Calculated properties

We ran r2SCAN on the (120) Be6In5Al7Si6N24 surface in P1, #1 and found that its surface energy per unit area is 1.77 J/m2. When K2NbSe3 in P63/mcm, #193 is calculated with r²SCAN+rVV10, the mass density is 4.17 g/cm^3, the energy above the lowest-energy combination of other phases is 122 meV/atom, the E_coh is 3.94 eV atom⁻¹ and the density of states at the Fermi energy is 0.58 per eV per atom. When SrI2 in Fm-3m is calculated with r2SCAN, the mean atomic volume is 43.3 Å³ per atom. Measurements on SrI2 (Pbca) find a volume of 41.45 Å³/atom (diffraction). When TaOs in Pm-3m, #221 is calculated with r2SCAN, the mass density is 19.35 g/cm^3, the E_coh is 8.29 eV atom⁻¹ and the density of states at the Fermi energy is 1.106 per eV per atom. We ran r2SCAN on PaIr3B2 in P6/mmm and found that its mass density is 16.16 g/cm^3, its energy above the lowest-energy combination of other phases is 491 meV/atom, its E_coh is 6.91 eV atom⁻¹ and its density of states at the Fermi energy is 0.21 per eV per atom. We ran DD-r²SCANH with spin-orbit coupling on Ge3N4 in Cmmm, #65 and found that its E_g^dir − E_g (DD-r2SCANH) is 0.09 eV. We ran r2SCAN on the (211) WCoBe surface in Imma, #74 and found that its work function is 4.37 eV. When Sc3AlCrN5 in P3m1, #156 is calculated with r2SCAN, the heat of formation is -1.64 eV atom⁻¹. When the (001) Ti11SnN11 surface in P4/mmm, #123 is calculated with r2SCAN, the surface energy per unit area is 0.52 J/m2. When V2WO7 in Cm, #8 is calculated with r²SCAN+U, the theoretical band gap is 1.06 eV. When Na2La2TiV3O12 in R32, #155 is calculated with r2SCAN, the compression modulus is 199 GPa. When Cu6InO8 in Fm-3m, #225 is calculated with r²SCAN+U, the mean atomic volume is 12.9 Å³ per atom. When the (10-2) surface of Ag3CuTeS in P21 is calculated with r²SCAN+rVV10 (remark: perhaps lowered by a distortion), the surface energy per unit area is 0.43 J/m2. When Bi2Mg8Te5 in C2, #5 is calculated with HSE06, the theoretical band gap is 2.21 eV. We ran r²SCAN+U on Cr(OH)Cl2 in C2/c, #15 and found that its theoretical band gap is 2.73 eV. We ran r²SCAN+rVV10 on RbAuBr3 in C2/m, #12 and found that its compression modulus is 18 GPa. We ran r2SCAN on the (101) MnIrSi surface in Pnma, #62 and found that its work function is 4.48 eV. We ran r²SCAN+U on HoCdMnScO6 in F-43m (remark: 4f moments left out) and found that its magnetic moment per atom is 0.00 μ_B/atom. We ran r2SCAN on Zn2InNbN4 in Pc, #7 and found that its theoretical minimum vertical gap between the valence and conduction bands is 2.58 eV. When FeSnSe2O6 in P1 is calculated with r²SCAN+U+rVV10, the magnetic moment per atom is 0.00 μ_B/atom. We ran r²SCAN+rVV10 on gamma-SeO2 and found that its mean atomic volume is 13.9 Å³ per atom. As measured, SeO2 (P42/mbc) has a volume of 14.65 Å³/atom (173 K, diffraction). When Ta6GeBi in F4132, #210 is calculated with r2SCAN, the mass density is 15.66 g/cm^3, the energy above the lowest-energy combination of other phases is 150 meV/atom, the E_coh is 6.75 eV atom⁻¹ and the density of states at the Fermi energy is 0.66 per eV per atom. When ζ-Fe2N is calculated with PBEsol, the maximum on-site magnetic moment is 1.40 μB, the volume magnetization μ_0M is 0.00 T, the spin polarization ratio at the Fermi energy (absolute value) is 0.00 % and the lowest energy among non-FM spin configurations, referenced to FM is -5 meV per magnetic atom. Experimentally, Fe2N (Pbcn) has an ordered moment of 0.06 μB (for Fe, average moment per Fe) and a saturation moment per atom of 0.033 μB (ζ, 0 K). We ran DD-r²SCANH with spin-orbit coupling on Tl4Ca3O9 in Cm, #8 and found that its theoretical band gap is 2.05 eV. We ran r2SCAN on the (221) CsAg surface in Pm-3m, #221 and found that its surface energy per unit area is 0.19 J/m2. When Ta2Mo2C3 in R-3m, #166 is calculated with r2SCAN, the heat of formation is -0.45 eV atom⁻¹. We ran r²SCAN+rVV10 on GaAl2MoTe6 in P-42m, #111 and found that its heat of formation is -0.29 eV atom⁻¹. When Na3FeSc2Ir2O9 in P-6m2, #187 is calculated with r2SCAN, the stabilization energy of the most stable spin configuration found, collinear or not, relative to the trial's own configuration is 17.2 meV per magnetic atom, the noncollinear stabilization energy with the crystal structure held fixed is 26.4 meV per magnetic atom, the angle between moments on the nearest non-collinearly aligned neighbours is 120 deg, the energy gain of noncollinear order over the lowest collinear state is 17.2 meV per magnetic atom, the noncoplanar energy gain ΔE vs. the lowest collinear or coplanar spin arrangement is 0.0 meV per magnetic atom and the energy gain of the most stable spin configuration, collinear or otherwise, over ferromagnetic alignment is 346 meV per magnetic atom. We ran HSE06+D3 on Cu3PdSbSe5 in P21/m, #11 and found that its magnetic moment per atom is 0.00 μ_B/atom. When Ag2ZnGeTe4 in I-42m is calculated with r²SCAN+rVV10, the heat of formation is -0.15 eV atom⁻¹. We ran r²SCAN+rVV10 on In2Ge3Sb2 in Imm2, #44 and found that its magnetic moment per atom is 0.00 μ_B/atom. When NbFeNiAs in Cmcm, #63 is calculated with r²SCAN+rVV10, the mean atomic volume is 14.2 Å³ per atom.